Simulation summary

With PET-OMat-S (machine-learned potential), we obtain for zinc-blende SiSn an atomic volume of 28.0 Å³ per atom.
With LDA, we obtain for tetragonal WMoCa2O8 (space group I-4) an atomic volume of 12.2 Å³ per atom.
With PET-OMAD-S (machine-learned potential), we obtain for orthorhombic Cd2SSe (space group Pmn21) an atomic volume of 26.4 Å³ per atom.
Calculations on InAlN2 (space group R-3m) with PBEsol yield an atomic volume of 10.6 Å³ per atom.
With PET-OMat-S+D3(BJ) (machine-learned potential), we obtain for ZB InAs an atomic volume of 28.6 Å³ per atom. Experimentally, it has a volume of 27.79 Å³/atom (diffraction).
Calculations on monoclinic PtPdTe2 (space group P21/m) with PET-OMat-S (machine-learned potential) yield an atomic volume of 23.8 Å³ per atom.
With PET-OMat-S (machine-learned potential), we obtain for orthorhombic WGeSi (space group Cmcm) an atomic volume of 14.5 Å³ per atom.
Calculations on hexagonal TiS (space group P63/mmc) with PBE yield an atomic volume of 14.9 Å³ per atom. Experimentally, it has a volume of 15.18 Å³/atom (diffraction).
With r2SCAN, we obtain for Mg2ZnSi3N6 (space group Cm) an atomic volume of 10.7 Å³ per atom.
With PBE, we obtain for PbSi2Ge3 (space group I-4m2) an atomic volume of 25.3 Å³ per atom.
With rev-vdW-DF2, we obtain for NbMoSn2S5Se3 (space group Cm) an atomic volume of 23.0 Å³ per atom.
With PBEsol, we obtain for tetragonal AgCo (space group P4/mmm) an atomic volume of 13.7 Å³ per atom.
Calculations on orthorhombic Ge2N2O (space group Cmc21) with MACE-MPA-0+D3(BJ) (machine-learned potential) yield an atomic volume of 13.8 Å³ per atom. When it is measured, the volume is 13.68 Å³/atom (diffraction).
Calculations on orthorhombic ZnMg3O4 (space group Amm2) with rigid-ion Morse (force field) yield an atomic volume of 12.5 Å³ per atom.
With PET-OMAD-S+D3(BJ) (machine-learned potential), we obtain for monoclinic CuP2 (space group P21/c) an atomic volume of 15.0 Å³ per atom. In the lab, CuP2 (P21/c) shows a volume of 16.14 Å³/atom (diffraction).
Calculations on tetragonal CaHBr (space group P4/nmm) with LDA yield an atomic volume of 17.6 Å³ per atom. Measurements on it find a volume of 19.62 Å³/atom (diffraction).